When TiBr2 (space group Fm-3m) is calculated with HSE, the net magnetic moment μ is 0.67 μB per atom.

Experimentally, CdTe (F-43m) has a volume of 34.01 Å³/atom (diffraction). When zinc blende CdTe (space group F-43m, No. 216) is calculated with PBEsol+D3(BJ), the atomic volume is 33.0 A^3/atom.

When Cu2AgNi (space group P4/mmm, No. 123) is calculated with GGA-PBEsol, the bulk modulus is 166 GPa.

When RuTi (space group Pm-3m, No. 221) (in the unit cell of ZrRu) is calculated with r²SCAN, the N(E) within ~0.2 eV of E_F is 0.241 states/eV per atom, the average Fermi velocity is 5.227 10⁵ m/s, the direction-averaged ω_p is 3.516 eV and the directionally averaged resistivity–mean free path product is 24.52 10⁻¹⁶ Ω m².

When Sr2NBr (space group R-3m, No. 166) is calculated with GGA-PBEsol, the C44 is 28.42 GPa, the ν (Hill average) is 0.251, the longitudinal acoustic velocity (polycrystalline average) is 4.399 km/s, the transverse acoustic velocity v_T in polycrystalline form is 2.536 km/s and the Debye temperature Θ_D from the average sound velocity is 291.1 K.

When unstrained LaH2 (Fm-3m) is measured, the resistivity is 30 μΩ cm (295 K). When fluorite-type LaH2 (space group Fm-3m) (-0.5% biaxial strain in the (001) plane) is calculated with r²SCAN, the lowest zone-center optical phonon frequency (negative if imaginary) is 813.7 1/cm, the e-ph resistivity at 300 K (I ∥ ab) is 21.11 μΩ·cm, the c-axis resistivity due to electron-phonon scattering at 300 K is 21.77 μΩ·cm, the λ_e-ph is 0.257 and the electron mean free path λ (300 K) is 8.214 nm.

We ran HSE03 on T2-Al2MgC2 (under uniaxial strain of +2% in the [11-20] direction) and found that its computed min. direct gap is 3.405 eV.

As measured, unstrained SnO2 (rutile, P42/mnm) has a highest zone-centre phonon of 779.2 cm⁻¹ (powder, Raman). When rutile SnO2 (space group P42/mnm) (+3% biaxial strain in the (001) plane) is calculated with GGA-PBEsol (remark: without LO-TO splitting), the ω_max(Γ) is 683 1/cm.

We ran r²SCAN on TiZrC (space group R3m, No. 160) and found that its a-axis lattice constant is 3.219 Å, its lattice parameter c is 15.23 Å, its calculated density is 5.508 g/cc and its mean NN distance is 2.184 Å.

In the lab, SiC (zincblende, F-43m) at ambient pressure shows an electron mass of 0.31 m_e. We ran GFN1-xTB (tight binding) on zinc blende SiC (at 9 GPa) and found that its CBM effective mass is 0.42 m0.

When cubic double perovskite WMgBa2O6 is calculated with DFT-LDA (remark: doubtful), the harmonic mean of the directional hole effective masses is 1.769 m0.

Experimentally, RuSe2 (C2 (pyrite type), Pa-3) at ambient pressure has a = 5.92 Å. Experimentally, RuSe2 (pyrite, Pa-3) at ambient pressure has a density of 8.25 g/cm³. We ran GGA-PBEsol on RuSe2 (space group Pa-3) (at 3 GPa) and found that its a-axis lattice constant is 5.884 Å, its calculated density is 8.444 g/cc, its mean NN distance is 2.446 Å, its smallest first-neighbour distance of ruthenium is 2.446 Å, its longest Ru bond length in the first coordination shell is 2.446 Å and its relative volume change is -1.757 %.